Computed values

* LaMgPdSi₂ in I-4m2: DFT-r2SCAN formation energy -0.80 eV atom⁻¹
* body-centered cubic sulphur hexafluoride: DFT-HSE06 calculated direct band gap 8.58 eV
* BiAsS3 in Pna21: DD-r2SCANH with spin-orbit coupling calculated VBM–CBM gap 1.58 eV
* HgCd₂Te₃ in Cc: r2SCAN+rVV10 magnetic moment 0.00 μB/atom
* Y₂GeO₂ in I4/mmm: r2SCAN+rVV10 calculated VBM–CBM gap 0.00 eV
* Gd2Tl in P63/mmc: DFT-r2SCAN average volume per atom 29.1 A^3/atom [experiment: volume 28.34 Å³/atom (diffraction)]
* Zr₂CuAs (011) in P2₁/m: DFT-r2SCAN work function φ 3.50 eV
* FePd₈ (301) in I4/mmm: RPBE ΔE_C (RPBE) 2.51 eV